First-principles data

compound & symmetry & system & functional & result & experimental value \\
\hline
KSrSiTe$_3$(0 1 0) & Cmce & - & r²SCAN & ionization potential 4.73 eV & - \\
W$_2$NiP$_4$ (tungsten nickel phosphide) & R$\bar{3}$m & (0001) surface plane & RPBE & E$_{ad}$ of H using RPBE -0.63 eV & - \\
OsSeS & R3 & - & the study of doping limits (r2SCAN, against HSE06's band edges) & upper limit of the Fermi level under n-type doping, measured down from the CBM -1.55 eV; p-type doping limit above the VBM -0.31 eV & - \\
Ho$_2$ScHfRe$_4$Os$_4$ & P3m1 & - & r²SCAN & B$_0$ 244 GPa & - \\
PdAs$_3$ (palladium arsenide) & Im$\bar{3}$ & - & GGA-PBEsol & ρ 6.84 g/cm3; decomposition energy (negative if stable) 46 meV atom⁻¹; electronic density of states at the Fermi level N(E$_F$) 0.56 per eV per atom & - \\
K$_2$LiVSe$_4$ (potassium lithium vanadium selenide) & Fddd & - & HSE & calculated band gap E$_g$ 2.02 eV & - \\
W$_2$OsN (tungsten osmium nitride) & P6$_3$/mmc & - & r²SCAN & E$_f$ -0.21 eV atom⁻¹ & - \\
SrPb$_2$Cd$_2$S$_3$F$_4$ & C2 & - & r²SCAN & B$_0$ 44 GPa & - \\
tongbaite (trichromium dicarbide) & - & - & r²SCAN & mean atomic volume 8.9 Å³/atom & volume 8.98 Å³/atom (diffraction) \\
Rb2HfO2(O2) & C2/c & - & r²SCAN & hole self-trapping energy 1.38 eV; depth of the hole polaron level 2.87 eV; STH level depth on oxygen 2.87 eV & - \\
InBrCl$_2$ & Fddd & - & r2SCAN+rVV10 & electron effective mass m* 0.48 m_0 & - \\
intermetallic CsRbNi$_9$In$_{11}$ & R3m & - & r2SCAN+rVV10 & E$_f$ -0.21 eV atom⁻¹ & - \\